Simulation summary

Task: estimate the HSE06 result for tetragonal Os2PO5 in I41/amd, no. 141.
Answer: density of states within about 0.4 eV of the Fermi energy 0.042 states/eV per atom

Q: What does HSE06 give for a Sc(W) center in epsilon-W2C (1 in 18)?
A: The density of states within about 0.4 eV of the Fermi energy is 0.387 states/eV per atom.

Q: What does PBEsol give for monoclinic LaY5Ir2O14 (lanthanum yttrium iridium oxide) in C2/m, no. 12?
A: The density of states within about 0.4 eV of the Fermi energy is 0.379 states/eV per atom, the spin polarization near EF is -30.35 % and the largest on-site spin moment is 0.902 μB.

Q: What does GAM give for rhombohedral intermetallic PtPd3Ga4 in R3, no. 146?
A: The density of states within about 0.4 eV of the Fermi energy is 0.273 states/eV per atom.

Q: What does r²SCAN give for a N(Ga)^0 center in tetragonal Sr2RuGaN (strontium ruthenium gallium nitride) in P4/mmm, no. 123 (30-atom cell)?
A: The density of states within about 0.4 eV of the Fermi energy is 0.499 states/eV per atom.

Q: What does PBEsol give for NiPt in C2/m (remark: doubtful: it relaxed to a cell whose proportions differ from the given one's by over 8%)?
A: The density of states within about 0.4 eV of the Fermi energy is 1.494 states/eV per atom, the spin polarization near EF is -39.09 % and the largest on-site spin moment is 0.727 μB.
Measurements on Ni0.5Pt0.5 (alloy, Fm-3m) find an ordered moment of 0.28 μB (for Ni, magnetic diffuse neutron scattering).

Task: estimate the rev-vdW-DF2 result for monoclinic Ta3WSTe7 in Cm, no. 8 (remark: doubtful: the cell's symmetry or starting geometry may have kept it from a lower structure).
Answer: density of states within about 0.4 eV of the Fermi energy 0.626 states/eV per atom

Task: estimate the OFR2 result for a B(N) center (next to 3 Mo and 3 V) in trigonal V3Mo5N8 (vanadium molybdenum nitride) in P-3m1, no. 164 (1 in 16).
Answer: density of states within about 0.4 eV of the Fermi energy 0.467 states/eV per atom

Q: What does HSE06 give for an Au(Co) center (site 3 of 4) in monoclinic intermetallic Ta2Nb2RuCo7 in C2/m, no. 12 (1 in 21)?
A: The density of states within about 0.4 eV of the Fermi energy is 0.835 states/eV per atom.

Task: estimate the LAK result for an In(Al) center (site 6 of 10) in trigonal intermetallic AgAl5 in P3m1, no. 156 (1 in 40).
Answer: density of states within about 0.4 eV of the Fermi energy 0.342 states/eV per atom

Task: estimate the HSE06 result for orthorhombic NbTi3O8 (niobium titanium oxide) in Pmm2, no. 25.
Answer: density of states within about 0.4 eV of the Fermi energy 0.272 states/eV per atom

Task: estimate the HSE06 result for an Au(Ni) center (12-fold site) in monoclinic intermetallic ZrNi12 in C2/m, no. 12 (1 in 24).
Answer: density of states within about 0.4 eV of the Fermi energy 0.296 states/eV per atom, spin polarization near EF -5.46 %, net magnetic moment of the simulation cell (spin only) 17.53 μB and largest on-site spin moment 0.924 μB

Q: What does r²SCAN give for cubic MgPtTe (magnesium platinum telluride) in F-43m, no. 216?
A: The density of states within about 0.4 eV of the Fermi energy is 0.146 states/eV per atom.

Q: What does AM05 give for Ti2S3 in R-3?
A: The density of states within about 0.4 eV of the Fermi energy is 0.663 states/eV per atom.

Task: estimate the r2SCAN+SOC result for a neutral N interstitial in Au2AgZn in P4/mmm (32-atom cell).
Answer: density of states within about 0.4 eV of the Fermi energy 0.237 states/eV per atom

Q: What does PBEsol give for cubic intermetallic VGa4 in Im-3m, no. 229?
A: The density of states within about 0.4 eV of the Fermi energy is 0.826 states/eV per atom, the spin polarization near EF is -11.08 % and the largest on-site spin moment is 0.327 μB.

Task: estimate the r²SCAN result for a V(Al)^0 center in rhombohedral intermetallic TaWMo4Al2 in R-3m, no. 166 (32-atom cell).
Answer: density of states within about 0.4 eV of the Fermi energy 0.595 states/eV per atom

Task: estimate the WC result for an In(Au) center (8-fold site) in orthorhombic intermetallic Ca2Au3Zn4Sn in C222, no. 21 (1 in 9).
Answer: density of states within about 0.4 eV of the Fermi energy 0.402 states/eV per atom

Q: What does AM05 give for TiZr8 in P6/mmm?
A: The density of states within about 0.4 eV of the Fermi energy is 1.095 states/eV per atom.

Task: estimate the SCAN+rVV10 result for Au12In3Bi in Amm2.
Answer: density of states within about 0.4 eV of the Fermi energy 0.278 states/eV per atom

Q: What does HSE06 give for a V(Ga)^0 center in tetragonal intermetallic Y2Co2Ga in P4/mbm, no. 127 (30-atom cell)?
A: The density of states within about 0.4 eV of the Fermi energy is 0.489 states/eV per atom, the spin polarization near EF is -11.40 %, the net magnetic moment of the simulation cell (spin only) is 13.84 μB and the largest on-site spin moment is 1.808 μB.

Task: estimate the MS-B86bl result for C substituting for N (site 1 of 8) in TiMo3N4 in P3m1 (4.17% C).
Answer: density of states within about 0.4 eV of the Fermi energy 0.398 states/eV per atom

Q: What does PBEsol give for a neutral Mn-on-Cr antisite in MnCr2TeO8 in Cmmm (24-atom cell) (remark: not the ground state)?
A: The density of states within about 0.4 eV of the Fermi energy is 0.368 states/eV per atom, the spin polarization near EF is 46.00 %, the net magnetic moment of the simulation cell (spin only) is 15.78 μB and the largest on-site spin moment is 2.683 μB.

Task: estimate the HSE06 result for a neutral N vacancy in Ti5Ge3N in P63/mcm (36-atom cell).
Answer: density of states within about 0.4 eV of the Fermi energy 0.432 states/eV per atom